Calculated properties

Within PET-OMat-S (machine-learned potential), Zr2PtNiSi2 [R3m, #160] is found to have a min. optical phonon freq. at Γ (imag. as negative) of 106.8 1/cm.

TaMoCo3Cu [R3m, #160] was studied in PBEsol, where its net magnetization equals 0.09 Bohr magnetons per atom.

Within PET-MAD-S 1.6 (machine-learned potential), Be2Zn5S7 [R3m, #160] (under biaxial strain of +1% in the (0001) plane) is found to have an average volume per atom of 18.4 Å^3/atom.

Within PBE+U, CdCoRhO4 [Pnma, #62] is found to have a highest spin moment of any atom of 0.000 μB.

Experimentally, VO2 (P21/c) has a volume of 9.84 Å³/atom (diffraction). VO2 [Pnma, #62] was studied in revTPSS, where its average volume per atom equals 16.2 Å^3/atom.

Within vdW-DF-cx, MnHfF6 [R-3, #148] is found to have a net magnetization of 0.62 Bohr magnetons per atom.

LuCo2Ga2 [I4/mmm, #139] was studied in LDA (VWN), where its density of states within about 0.2 eV of the Fermi energy equals 0.538 states/eV per atom.

Within HSE06@PBE, calcite-type InBO3 (uniaxial [1-100] strain of -1%) is found to have a calculated lowest direct bandgap of 5.152 eV.